DFT results

| Crystal | Space group | System | Functional | Atomic volume [Å3/atom] | measured |
|---|---|---|---|---|---|
| Ba2Au2Zn | C2/m | biaxially strained by -0.8% in the (001) plane | HSE06 | 31.0 | - |
| Zr6GaP2 | P-62m | biaxially strained by +1.5% in the (0001) plane | r2SCAN+D3(BJ)-ATM+SOC | 19.5 | - |
| SnCd3S4 | Pm | - | HSE06 | 26.6 | - |
| K2InH5 | P4/mmm | - | LDA | 15.9 | - |
| PtAg6 | R-3m | at a pressure of 10 GPa | GFN1-xTB (tight binding) | 17.4 | - |
| Sn2LaTaO6 | R-3 | - | r²SCAN | 15.4 | - |
| TaZnAl2 | I4/mmm | - | BLYP | 16.6 | - |
| C10H6Cl2N2S2 | P-1 | - | r2SCAN+D3(BJ) | 12.4 | volume 12.72 Å³/atom (153 K, diffraction) |